Calculated properties

| formula | space group | system | experimental value | method | remark | result |
|---|---|---|---|---|---|---|
| Mn2AsPS6 | - | two-dimensional structure, biaxial strain ε∥ = +1.5% | - | DFT-PBEsol | doubtful | electron affinity (EA) 4.7 eV |
| ZnCdSi | Fmmm, no. 69 | - | - | DFT-PBEsol | - | density of electronic states g(E) within roughly 0.2 eV on either side of the Fermi level 0.432 states/eV per atom |
| GaAlAsSb | P3m1, no. 156 | - | - | SevenNet-l3i5 (machine-learned potential) | - | bulk modulus 54 GPa |
| WTeSe | - | two-dimensional structure | - | r2SCAN+rVV10 | doubtful: it includes the strain energy of another functional's geometry | enthalpy of formation -0.2 eV/atom |
| TaFe2 | Fd-3m, no. 227 | - | - | DFT-PBEsol | doubtful | net magnetization 0.7 μ_B/atom |
| ZrTiO4 | Pmma | +1.5% uniaxial strain along [010] | - | rigid-ion Morse (force field) | - | strain energy per atom 3.264 meV atom⁻¹; uniaxial normal stress (compression negative) 5.323 GPa |
| TiVO4 | Pmn2_1, no. 31 | - | - | r2SCAN+D3(BJ)-ATM | - | maximum site-projected spin moment 0.770 μB |
| ZrPtSe4 | - | two-dimensional structure | - | DFT-PBE | - | electron affinity (EA) 5.0 eV |
| NbAs | I4_1md, no. 109 | at the lattice parameters of NbP | unstrained NbAs (Weyl semimetal phase, I41md): Debye temperature = 450 K (single crystal, calorimetric, thermal relaxation calorimetry) | DFT (LDA) | - | elastic stiffness c44 89.21 GPa; isotropic Poisson ratio (VRH) 0.323; longitudinal sound velocity vl (polycrystalline) 6.885 km s⁻¹; transverse sound velocity vt of the polycrystalline aggregate 3.520 km s⁻¹; Debye temperature from elastic wave velocities 472.8 K |
| TaNbRu2 | P4/mmm, no. 123 | +2.25% biaxial strain parallel to (001), zero out-of-plane strain | - | DFT-PBE | - | density of electronic states g(E) within roughly 0.2 eV on either side of the Fermi level 0.915 states/eV per atom |
| ZrSe2 | - | two-dimensional structure | - | DFT (r2SCAN) | - | average in-plane Young's modulus of the sheet 68.01 N/m |
| Zn2PI | P3m1, no. 156 | - | - | PBE+D3(BJ) | without LO-TO splitting | maximum zone-center phonon frequency (no LO-TO splitting) 351 cm-1 |
| 1T-TiSSe | P3m1, no. 156 | - | - | r2SCAN+rVV10 | - | density of electronic states g(E) within roughly 0.2 eV on either side of the Fermi level 0.164 states/eV per atom; ⟨vF⟩ 3.407 10⁵ m/s |
| Zr2Nb4C3N3 | P3m1 | -1.2% biaxial strain in the (10-10) plane | - | SevenNet-0 (machine-learned potential) | - | strain energy per atom 4.155 meV atom⁻¹; ⟨σ∥⟩ (tension positive) -4.780 GPa |
| Sn2GeSiO8 | P2/m | +0.75% biaxial strain in the (001) plane | - | DFT-PBE | - | mh* (harmonic average over directions) 1.525 m_0; strain energy per atom 1.163 meV atom⁻¹; ⟨σ∥⟩ (tension positive) 2.362 GPa |
| α-GeSe | - | - | - | rev-vdW-DF2 | - | energy relative to the R3m phase 14.06 meV atom⁻¹ |